* rhombohedral Ba2LaRuO6 (No. 148), biaxially strained by -0.75% in the (0001) plane: DFT (LDA) (remark: not the ground state) maximum local spin moment 1.840 μ_B; vs expt.: unstrained Ba2LaRuO6 (P-1): ordered moment 1.96 μB (powder, for Ru, neutron diffraction)
* tetragonal CaPbO2S (No. 99): DFT-PBEsol N(E) within ~0.2 eV of EF 0.184 states/eV per atom
* tetragonal ordered InP0.8Sb0.2 (No. 119): DFT (LDA) calculated bandgap energy 0.00 eV
* tetragonal Nb4Mn (No. 87): DFT-HSE06 cell volume per atom 16.5 Å^3/atom
* monoclinic Sr3Al2As3P (No. 5), -2.4% [100] uniaxial strain: DFT-HSE06 (remark: without LO-TO splitting) highest Γ-point phonon frequency 393 cm^-1
* KClF6 (R-3): DFT-r2SCAN (remark: doubtful: two programs disagree under PBEsol) cell volume per atom 14.1 Å^3/atom
* hexagonal TaZr3C2N2 (No. 187): PET-OMat-S (machine-learned potential) cell volume per atom 12.1 Å^3/atom
* trigonal Na3HF2 (No. 164): PET-MAD-S 1.6 (machine-learned potential) cell volume per atom 12.5 Å^3/atom
* CuRhAl2 (P4/mmm): DFT-PBEsol (remark: doubtful: the cell and its end members may not have kept one structure) energy of mixing ΔE_mix (reference states: RhAl and CuAl, both in space group Pm-3m) -23.20 meV/atom
* trigonal Hf2TiS2Se4 (No. 156), biaxially strained by -1.5% in the (0001) plane: rVV10 softest optical mode frequency at q = 0 (negative if unstable) 19.54 cm^-1
* cubic HgO2 (No. 205): DFT-HSE06 cell volume per atom 13.6 Å^3/atom; vs expt.: HgO2 (Pbca): volume 14.62 Å³/atom (diffraction)
* tetragonal Mg3Sc4Ru (No. 123): SevenNet-l3i5 (machine-learned potential) E_f -0.22 eV atom⁻¹
* hexagonal LaRu2Zn3 (No. 191): DFT-PBEsol N(E) within ~0.2 eV of EF 0.724 states/eV per atom, shear modulus (VRH average) 33.14 GPa, VRH Young's modulus 91.48 GPa, elastic constant C11 140.5 GPa, elastic constant C12 114.7 GPa, elastic constant C13 102.5 GPa
* tetragonal Al3P2As (No. 115): PET-OMat-S (machine-learned potential) cell volume per atom 21.7 Å^3/atom
* monoclinic SrN3F (No. 11): PET-MAD-S 1.6+D3(BJ) (machine-learned potential) (remark: without LO-TO splitting) highest Γ-point phonon frequency 2175 cm^-1
* CaZrZnGa (F-43m): MACE-MPA-0 (machine-learned potential) longitudinal acoustic velocity (polycrystalline average) 4.376 km/s, S-wave velocity of the polycrystalline material 2.429 km/s, Debye temperature from elastic constants 294.2 K
* rhombohedral Lu2ZnTiO6 (No. 148): DFT-PBEsol E_f -2.96 eV atom⁻¹
* tetragonal Ti2CuSn (No. 123): AM05 N(E) within ~0.2 eV of EF 1.044 states/eV per atom, mean Fermi velocity ⟨vF⟩ 2.887 10⁵ m/s
* tetragonal TiIr2In (No. 123): rMS-RPBEl E_f -0.48 eV atom⁻¹
* triclinic SeTe2 (No. 1), biaxially strained by -1% in the (001) plane: r²SCAN+D3(BJ) calculated bandgap energy 0.46 eV
* orthorhombic BaAl2Te4 (No. 66): DFT-r2SCAN calculated lowest direct bandgap 2.103 eV
* 1T-HfSe2 (No. 164), sheared by +3% between the [1-100] and [0001] axes: MACE-MPA-0+D3(BJ) (machine-learned potential) strain energy per atom 0.826 meV/atom, shearing stress 0.356 GPa
* hexagonal NbS (No. 187), biaxially strained by +2% in the (10-10) plane: DFT-HSE06 N(E) within ~0.2 eV of EF 0.525 states/eV per atom, mean Fermi velocity ⟨vF⟩ 6.810 10⁵ m/s, strain energy per atom 12.78 meV/atom, average in-plane stress (σxx + σyy)/2 (tensile > 0) 6.773 GPa
* Au2AgZn (P4mm): vdW-DF2 N(E) within ~0.2 eV of EF 0.307 states/eV per atom, mean Fermi velocity ⟨vF⟩ 10.78 10⁵ m/s
* orthorhombic ordered Si0.5Ge0.5 (No. 51), biaxially strained by +4.5% in the (010) plane: AM05 calculated bandgap energy 0.00 eV; vs expt.: Si0.5Ge0.5 (alloy, amorphous): optical gap 1.43 eV (film, hydrogenated a-Si,Ge:H, about 50 at.% Ge, magnetron sputtered, Tauc plot)
* orthorhombic Sr2Mg3O5 (No. 71), +0.8% [001] uniaxial strain: DFT-PBEsol cell volume per atom 12.9 Å^3/atom
* BaAl2Si2 (I4/mmm): DFT (LDA) N(E) within ~0.2 eV of EF 0.238 states/eV per atom
* tetragonal TiTaCd2 (No. 123): DFT-r2SCAN ρ 10.12 g/cm³, average nearest-neighbor distance ⟨dNN⟩ 2.864 Å, cell length a 2.864 Å, c-axis lattice parameter 9.077 Å, average of the 12 shortest interatomic distances from the Cd site 2.982 Å
* hexagonal GdCuO2 (No. 194): MACE-MPA-0 (machine-learned potential) shear modulus (VRH average) 35.42 GPa, VRH Young's modulus 96.72 GPa, elastic constant C11 177.5 GPa, elastic constant C12 67.01 GPa, elastic constant C13 92.61 GPa, elastic constant C33 241.6 GPa
* β-CuCNS (No. 186): vdW-DF2 calculated bandgap energy 1.95 eV; vs expt.: band gap 3.6 eV
* Hg2Zn2Se3Te (Cm), -1.2% biaxial strain in the (001) plane: DFT-r2SCAN first-shell Se bond distance (max.) 2.661 Å, out-of-plane strain normal to (001) 1.408 %
* tetragonal Ag2MgSiTe4 (No. 121): PBE0 calculated lowest direct bandgap 2.000 eV